At the GGA-PBE level, ordered Hf0.5Ti0.5O2 in P2_12_12 shows a volume of 11 Å³ per atom.

According to HSE06@PBE, SnGe2SiO8 in Cmmm (-0.5% uniaxial strain along [100]) has a calculated band gap of 3.7 eV.

At the PET-OMAD-S (machine-learned potential) level, zinc silicon nitride in R3m (-0.75% uniaxial strain along [11-20]) (remark: without LO-TO splitting) shows a highest zone-center phonon of 1002 cm⁻¹.

At the vdW-DF-cx level, rock-salt HfN in Fm-3m (on the lattice of HfC) (remark: without LO-TO splitting) shows a highest zone-center phonon of 442 cm⁻¹.

According to GGA-PBEsol, ordered Ga0.5Al1.5O3 in R-3 has a calculated smallest direct gap of 4.754 eV. In the lab, Ga0.5Al1.5O3 (alloy, R-3c) shows a band gap of 7.88 eV (film, XPS energy-loss onset).

At the PET-OMAD-S (machine-learned potential) level, SnSi2 in I4/mmm shows a formation energy of 0.3 eV per atom.

According to GGA-PBEsol, BaMnO2S in P4/mmm has a calculated band gap of 0.0 eV.

At the r²SCAN level, rutile zinc fluoride shows a volume of 12 Å³ per atom. When it is measured, the volume is 11.56 Å³/atom (293 K, diffraction).